Computed values

Formula	Space group	Case	Functional	Result	expt.
half-Heusler TiPdGe	-	(110) plane strained biaxially by +1.5%	revPBE0	volume 17.6 Å³/atom	unstrained TiPdGe (P-62m): volume 15.52 Å³/atom (293 K, diffraction)
elpasolite Cs2KInF6	-	-	GLLB-SC	calculated smallest direct gap 10.26 eV	-
Cs3KAu2As2	Pm, no. 6	-	HSE	volume 36.1 Å³/atom	-
MgZnSi2Sb2P2	C2, no. 5	-	GGA-PBEsol	hole mass (harmonic mean over directions) 0.196 m_e; shear modulus (Hill average) 30.60 GPa; Young's modulus (Hill average) 78.88 GPa; highest zone-centre vibration of the computed cell 435.1 cm⁻¹; energy of mixing from MgZnSi2P4 and MgZnSi2Sb4 in the I-4 structure 52.16 meV/atom; Poisson's ratio (Hill average) 0.289	-